formula; symmetry; observed; functional; volume per atom [Å³ per atom]
V3Ge; P4/mmm; V3Ge (Pm-3n): volume 13.48 Å³/atom (diffraction); DFT (r2SCAN); 13.3